DFT results

Sb2Se2Te in #160 by HSE06+D3 -> calculated min. direct gap 0.648 eV
Pb2Cd2SnSe5 (lead cadmium tin selenide) in #166, ordering with R-3m symmetry, 25% of pairs unlike by GGA-PBEsol -> calculated bandgap energy 0.25 eV
intermetallic Cu2Pd2In3Sn in #25 by r²SCAN -> calculated bandgap energy 0.00 eV
Mg2Mn2S3Se in Cm by SevenNet-0+D3(BJ) (machine-learned potential) -> enthalpy of formation -1.00 eV per atom
TiBrI2 in #40, uniaxially strained by +3% along [010] by r2SCAN+D3(BJ) -> unit-cell edge length a 6.497 angstrom, b-axis lattice constant 7.242 angstrom, length of lattice vector c 11.94 angstrom, density ρ 4.510 g/cm³, average nearest-neighbor distance 2.689 angstrom, minimum distance from I to its nearest neighbors 2.783 angstrom
Ta3Ni4Cu in Pmmm by MACE-MPA-0 (machine-learned potential) -> arithmetic mean of the Voigt and Reuss shear moduli 59.53 GPa, Young's modulus E in the Hill approximation 161.7 GPa, Voigt-Reuss-Hill Poisson ratio ν_VRH 0.358, polycrystalline P-wave velocity 4.573 km s⁻¹, polycrystalline transverse sound velocity 2.152 km s⁻¹, ΘD (elastic) 302.2 K
SrTlO6I in P312 by r²SCAN -> C44 36.11 GPa, Voigt-Reuss-Hill Poisson ratio ν_VRH 0.317, polycrystalline P-wave velocity 4.625 km s⁻¹, polycrystalline transverse sound velocity 2.395 km s⁻¹, ΘD (elastic) 321.3 K
BaTi2O5 (barium titanium oxide) in #62, (100) biaxial strain, ε = +1.5% by rigid-ion Morse (force field) -> V/N 14.0 Å3/atom; vs experiment: unstrained BaTi2O5 (C2): volume 12.70 Å³/atom (293 K, diffraction)
SnSe (tin selenide) in #87, (001) biaxial strain, ε = +0.8% by GGA-PBEsol -> V/N 32.1 Å3/atom; vs experiment: unstrained SnSe (Fm-3m): volume 27.27 Å³/atom (diffraction)
Si5C3 in #115, P = 1.5 GPa by HSE -> calculated bandgap energy 0.00 eV
ZnMn2TiO6 (zinc manganese titanium oxide) in #146, (0001) biaxial strain, ε = -1.5% by r2SCAN+rVV10 (remark: doubtful) -> me* 2.03 m₀
Mo3WSe12 in Cm by HSE -> calculated bandgap energy 0.60 eV
NaLa2TlSe4 in P2/m by PET-OMat-S (machine-learned potential) -> V/N 31.2 Å3/atom
perovskite KZnF3 in Pm-3m, -1.2% biaxial strain in the (110) plane by GGA-PBEsol -> V/N 13.2 Å3/atom; vs experiment: unstrained KZnF3 (Pm-3m): volume 13.29 Å³/atom (diffraction)
Y2Pt10Cd3Ga in Amm2 by PET-OMat-S (machine-learned potential) -> min. optical phonon freq. at Γ (imag. as negative) 54.26 cm^-1
WCoNi2Ge2 (tungsten cobalt nickel germanide) in #99, in the WPdNi2Ge2 lattice by GGA-PBEsol -> calculated bandgap energy 0.00 eV
intermetallic Ba2Pd4Zn3Ga in #115 by r²SCAN (remark: doubtful) -> length of lattice vector c 10.33 angstrom
AuBiTe (gold bismuth telluride) in #15, (001) biaxial strain, ε = +2.4% by r²SCAN -> strain energy Es 6.813 meV per atom, average in-plane stress (tensile positive) 1.426 GPa
WO3 in Pm-3m, at 5 GPa by GGA-PBEsol (remark: doubtful) -> harmonic average of the effective mass of holes over crystal directions 1.675 m₀
LaAlHfO5 (lanthanum aluminum hafnium oxide) in #15 by HSE -> calculated min. direct gap 5.178 eV, median optical excitation energy 10.68 eV
ordered Cs0.5K0.5InF3 in #146, +2.4% (10-10) biaxial strain, out-of-plane dimension fixed by HSE -> calculated bandgap energy 4.28 eV
Mg4KPAs2 in #123, P = 4 GPa by QSGW -> calculated bandgap energy 1.69 eV
VCu8 in I4/mmm by HSE (remark: not the ground state) -> net spin moment 0.34 μ_B/atom
Cd2HgZnS4 in Pm by DFT-LDA (remark: doubtful: it includes the strain energy of another functional's geometry) -> enthalpy of formation -0.59 eV per atom